Simulation summary

At the r²SCAN+rVV10 level, Heusler Rh2MnGe [Fm-3m] shows a spin moment of Rh of 0.55 μB and a spin moment of Mn of 3.85 μB. According to PBE0, rock-salt samarium monosulphide (explicit 4f valence electrons) has a spin moment of Sm of 5.87 μB. According to HSE06+D3, Na2MnGe2Se6 [I4/mcm] (remark: D3 may have made this false) has a spin moment of Mn of 4.38 μB. At the r²SCAN+D4 level, beta-iron(II) selenide [P4/nmm] shows a theoretical least direct gap of 0.68 eV. According to r²SCAN, corrected for spin-orbit coupling, WB4 (tungsten tetraboride) [P63/mmc] has a formation energy of -0.23 eV/atom. According to revPBE, Mg3(BO3)2 [Pnnm] has a formation energy of -2.50 eV/atom. At the r²SCAN0 level, rock-salt lithium chloride shows a static dielectric constant of 12.1. Experimentally, LiCl (Fm-3m) has a static permittivity of 11.05 (NaCl type). At the vdW-DF2 level, GaSb (gallium antimonide) (remark: without LO-TO splitting) shows a highest zone-center phonon of 182 cm-1. Experiment gives it a highest zone-centre phonon of 225.6 cm⁻¹ (zinc blende, Raman scattering). At the revPBE level, Rb4Ge(P2Se6)2 [Pca21] (remark: it relaxed far from the starting structure) shows a volume of 38.4 Å³/atom. Experiment gives it a volume of 30.18 Å³/atom (293 K, diffraction). At the QSGW level, BiTeI (bismuth telluride iodide) [P3m1] (based on the r²SCAN-rVV10 crystal structure) shows a theoretical band gap of 2.02 eV. Measurements on it find an optical gap of 0.45 eV (295 K, indirect edge, includes participating phonon energy, absorption edge). According to AM05, spinel cobalt chromite has a magnetic moment of 0.00 μB/atom. In experiments on it, the saturation moment per atom is 0.0257 μB (spinel, 0 K). According to RPBE, tetragonal barium tungstate has an elastic constant C33 of 64.4 GPa, an elastic constant C44 of 20.4 GPa and an elastic constant C66 of 21.1 GPa. According to DFT-HSE06, LaOBr (lanthanum oxybromide) [P4/nmm] has a formation energy of -3.18 eV/atom. At the r²SCAN+D3 level, CdO [Fm-3m] shows a lattice constant a of 4.687 Å. Measurements on it find a = 4.695 Å (298 K). According to DFT-PBE, kesterite copper zinc tin sulfide has a theoretical band gap of 0.00 eV. According to HSE06+D3, alpha-BeH2 [Ibam] has a formation energy of -0.05 eV/atom. In the lab, BeH2 (amorphous) shows a formation enthalpy of -19 kJ/mol. At the r²SCAN+rVV10 level, LiYbW2O8 [P2/c] shows a cohesive energy of 6.31 eV per atom. At the rVV10 level, Zn2MoO4(SeO3) [P21] shows a lattice constant a of 5.208 Å, a lattice constant b of 8.406 Å, a lattice constant c of 7.290 Å and a cell angle β of 98.96 degrees. At the DFT-PBE level, Ti2Ag [I4/mmm] shows a formation energy of -0.07 eV/atom. In experiments on it, the formation enthalpy is -6.901 kJ/mol (powder, direct synthesis calorimetry). According to DFT-PBEsol, Ba3NiTa2O9 [P-3m1] has an electronic permittivity of 5.58. At the optB86b-vdW level, BiCuOSe [P4/nmm] shows a lattice constant a of 3.929 Å and a lattice constant c of 8.993 Å. Experiment gives BiCuOSe (P4/nmm) a = 3.93, c = 8.932 Å (293 K, neutron powder diffraction). According to BLYP, orthorhombic antimony sulfide (remark: it relaxed far from the starting structure) has a theoretical least direct gap of 1.39 eV. Measurements on Sb2S3 (Pnma) find a smallest direct gap of 1.72 eV (single crystal, optical absorption). According to RPBE, rock-salt lead(II) selenide (remark: of the electrons alone, at long wavelengths) has a refractive index of 4.24 and a birefringence of 0.000. Experimentally, it has a refractive index of 4.54 (NaCl-type, at 6000 nm). According to BEEF-vdW, cubic Laves phase NbCr2 has an elastic constant C33 of 296 GPa, an elastic constant C44 of 68.9 GPa and an elastic constant C66 of 68.9 GPa. At the r²SCANh level, GdNi [Cmcm] shows a volume of 20.4 Å³/atom. As measured, it has a volume of 20.66 Å³/atom (diffraction). According to BLYP, alpha-titanium aluminum carbide 312 has a bulk modulus of 143 GPa. When it is measured, the bulk modulus is 165 GPa (295 K). According to BEEF-vdW, tetragonal potassium dioxide has a volume of 18.7 Å³/atom. As measured, it has a volume of 18.16 Å³/atom (diffraction). At the DFT-PBEsol level, chalcopyrite manganese germanium diarsenide shows a spin moment of Mn of 3.55 μB. At the BLYP level, BaSm2Ti4O12 [Pm] shows a lattice constant a of 12.431 Å, a lattice constant b of 7.712 Å, a lattice constant c of 23.425 Å and a cell angle β of 91.12 degrees. At the r²SCAN+rVV10 level, spinel cadmium chromium selenide shows a formation energy of -0.83 eV/atom. At the vdW-DF3-opt2 level, NaCl (table salt) shows a longitudinal speed of sound of 4.74 km/s, a transverse speed of sound of 2.75 km/s and a Debye temperature of 322 K. As measured, NaCl (Fm-3m) has a longitudinal speed of sound of 4.536 km/s (295 K, Voigt-Reuss-Hill average of measured elastic constants), a transverse speed of sound of 2.59 km/s (halite, isotropic polycrystalline average) and a Debye temperature of 281 K (representative value). At the B3LYP level, ZnTe (zinc telluride) shows a volume of 30.5 Å³/atom. When ZnTe (F-43m) is measured, the volume is 28.08 Å³/atom (diffraction).